r²SCAN+U+rVV10 gives MoI2 (space group Cmce) an atomic volume of 35.2 Å³ per atom. As measured, it has a volume of 34.64 Å³/atom (diffraction).

PBE+D3 predicts that EuIG (Eu3Fe5O12) has an atomic volume of 12.1 Å³ per atom. In the lab, it shows a volume of 12.20 Å³/atom (diffraction).